{"formula": "tetragonal CdZrN2", "sg": "I41/amd, tetragonal", "case": "uniaxial strain ε = +0.5% along [001]", "xc": "PET-OMAD-S (machine-learned potential)", "average volume per atom [Å³ per atom]": 12.6}
{"formula": "alpha-NiS", "case": "ε_biax = -1.5% in the (0001) plane", "experimental value": "unstrained NiS (P63/mmc): volume = 13.71 Å³/atom (300 K, diffraction)", "xc": "LDA", "average volume per atom [Å³ per atom]": 12.1}
{"formula": "δ-WN", "case": "uniaxial strain ε = +4.5% along [0001]", "xc": "PBEsol", "D(E) averaged from about 0.2 eV below to about 0.2 eV above EF [states/eV per atom]": 0.536, "average electron speed at the Fermi level [10⁵ m/s]": 7.064, "strain-induced change in total energy [meV atom⁻¹]": 32.27, "applied uniaxial stress (σ > 0 for tension) [GPa]": 23.87}
{"formula": "CaNi2Sb2", "sg": "I4/mmm", "case": "on the lattice of SrNi2Sb2", "xc": "BEEF-vdW", "calculated energy gap [eV]": 0.00}
{"formula": "15R-ZnS", "sg": "R3m", "experimental value": "ZnS (phase not stated): electron mass = 0.27 m_e", "xc": "PBEsol", "average electron effective mass [m_0]": 0.17}
{"formula": "orthorhombic RuNiCu", "sg": "Imm2, orthorhombic", "case": "+2.4% strain along the [010] axis, no transverse cell relaxation", "xc": "r2SCAN", "mean nearest-neighbour distance [Å]": 2.529, "shortest Cu nearest-neighbour distance [Å]": 2.529, "longest Cu bond length in the first coordination shell [Å]": 2.617}
{"formula": "Pd2HfGe2", "sg": "I4/mmm", "case": "on the lattice of Co2HfGe2", "xc": "HSE06", "calculated energy gap [eV]": 0.00}
{"formula": "rhombohedral Ge2Pb9C5", "sg": "R3m, rhombohedral", "xc": "PBEsol", "D(E) averaged from about 0.4 eV below to about 0.4 eV above EF [states/eV per atom]": 0.416}